## Heusler Cu$_2$InY
r²SCAN results
room-temperature resistivity: 17.0 μΩ-cm

## hexagonal Au$_5$K [No. 191]
PBEsol with spin–orbit coupling results
room-temperature resistivity: 11.0 μΩ-cm

## tetragonal NiZn
r²SCAN results
room-temperature resistivity: 3.8 μΩ-cm

## MoPt2-type Pt$_2$W
r²SCAN results
room-temperature resistivity: 16.0 μΩ-cm

## beta-tungsten monoboride
r²SCAN results
room-temperature resistivity: 13.0 μΩ-cm
experimental value: resistivity = 86 μΩ cm (β)

## CoGaAl [Pnma]
r²SCAN results
room-temperature resistivity: 18.0 μΩ-cm

## kotulskite (palladium monotelluride) [No. 194]
r²SCAN results
room-temperature resistivity: 28.0 μΩ-cm
experimental value: resistivity = 61.7 μΩ cm (NiAs-type hexagonal, single crystal, 300 K, four-probe resistivity)

## tetragonal Ir$_3$Si [No. 140]
r²SCAN results
room-temperature resistivity: 79.0 μΩ-cm